DFT results

At the DFT-PBEsol level, Al3S2 (R32) (remark: without LO-TO splitting) shows a top zone-centre optical mode of 341 cm-1.

At the PET-OMAD-S (machine-learned potential) level, rhombohedral Al4C3 (remark: without LO-TO splitting) shows a top zone-centre optical mode of 845 cm-1. In the lab, it shows a highest zone-centre phonon of 864.4 cm⁻¹ (powder, Raman).